Computed values

In the lab, unstrained CdTe (F-43m) shows a volume of 34.01 Å³/atom (diffraction). PBEsol+D3(BJ) predicts that CdTe (+4.5% uniaxial strain along [110]) has a volume of 33.4 Å³/atom.
PET-OMat-S (machine-learned potential) gives tetragonal AuCoBa2N (space group P4/mmm, No. 123) (remark: without LO-TO splitting) a highest zone-center phonon of 719 cm-1.
hybrid DFT (HSE06) gives rhombohedral Al2In2P3Sb (space group R3m, No. 160) a lowest optical phonon at the zone centre (negative if imaginary) of 45.92 cm⁻¹.
HISS predicts that rhombohedral AgSbF6 (space group R-3, No. 148) (remark: without LO-TO splitting) has a highest zone-center phonon of 670 cm-1.
hybrid DFT (HSE06) gives CaZn2Al2 (space group P4/nmm) a computed band gap of 0.00 eV.
DFT (PBEsol) predicts that orthorhombic AuIn4As5 (space group Imm2, No. 44) has a volume of 27.3 Å³/atom.
DFT (r2SCAN) gives trigonal La3Sb2S (space group P-3m1, No. 164) a resistivity from phonons at 300 K (in the basal plane) of 41.60 μΩ cm, a resistivity from phonons at 300 K (along c) of 66.74 μΩ cm, an electron-phonon coupling constant λ of 0.291 and an electrons' mean free path at 300 K of 7.013 nm.
AM05 gives rhombohedral AlGa4AsSb4 (space group R3m, No. 160) a formation energy of -0.14 eV/atom.
PET-OMat-S (machine-learned potential) predicts that hexagonal CuSrSi (space group P6_3/mmc, No. 194) has a formation energy of -0.33 eV/atom.
DFT (PBEsol) predicts that monoclinic Cd4SeO3 (space group Cm, No. 8) (remark: doubtful: the cell and its end members may not have kept one structure) has an energy of mixing from CdSe and CdO in the P63mc structure of 72.63 meV/atom.
PBEsol+DMFT gives monoclinic Al3AgNi2 (space group P2/m, No. 10) a largest lasting moment of a d shell in the paramagnet of 0.034 μB, a largest instantaneous moment of a d shell of 0.927 μB and a mass enhancement of the quasiparticles of 1.112.
PET-MAD-S 1.6 (machine-learned potential) gives In3PSb2 (space group P3m1) a shear modulus (Hill average) of 22.11 GPa, a Young's modulus (Hill average) of 57.54 GPa, an elastic constant C11 of 80.87 GPa, an elastic constant C12 of 31.82 GPa, an elastic constant C13 of 29.43 GPa and an elastic constant C33 of 91.71 GPa.
DFT (r2SCAN) gives LiAgGa2S4 (space group I-42m) a formation energy of -0.91 eV/atom.
DFT (LDA) gives rhombohedral ZnCd3STe3 (space group R3m, No. 160) (remark: doubtful: the gap is so narrow that the bands may be inverted) a hole mass (harmonic mean over directions) of 0.106 m_e.
As measured, unstrained InSb (sphalerite, F-43m) has a band gap of 0.17 eV (300 K, direct). HISS predicts that InSb (+2% uniaxial strain along [110]) has a computed smallest direct gap of 0.620 eV, an energy relative to the unstrained cell of 3.331 meV/atom and a uniaxial stress, positive in tension of 1.613 GPa.
PET-OMat-S (machine-learned potential) gives tetragonal GaZn2Ti3 (space group P4/mmm, No. 123) a volume of 15.6 Å³/atom.
HISS+SOC gives trigonal Al2In4As3Sb3 (space group P3m1, No. 156) a computed band gap of 0.00 eV.
HSE06+D3(BJ) predicts that monoclinic AuBrCl (space group P2_1/m, No. 11) (remark: without LO-TO splitting) has a highest zone-center phonon of 246 cm-1.
SevenNet-l3i5 (machine-learned potential) predicts that triclinic SiGeSe4O12 (space group P-1, No. 2) has an elastic Debye temperature of 344.4 K.
HISS predicts that tetragonal MoV (space group P4/nmm, No. 129) (2 + 2 superlattice) has a computed band gap of 0.00 eV.
GAM predicts that tetragonal ZnAuAgGeTe4 (space group I-4, No. 82) has a formation energy of -0.13 eV/atom.
DFT (r2SCAN) predicts that ZrNbVW (space group F-43m) has a density of states within about 0.2 eV of the Fermi level of 1.435 states/eV per atom, a mean Fermi velocity of 4.245 10⁵ m/s, a Drude plasma energy (mean over directions) of 6.734 eV and a resistivity times mean free path, ρλ (mean over directions) of 5.262 10⁻¹⁶ Ω m².
hybrid DFT (HSE06) gives orthorhombic Zn3CdS2Se2 (space group Amm2, No. 38) a computed band gap of 2.27 eV.
DFT (r2SCAN) predicts that Ti4AlSn (space group C2/m) has a lattice constant a of 9.907 Å, a lattice constant b of 3.103 Å, a lattice constant c of 7.327 Å, a density of 5.350 g/cm³, a mean distance to the nearest neighbour of 2.823 Å and a β of the conventional cell of 111.7 °.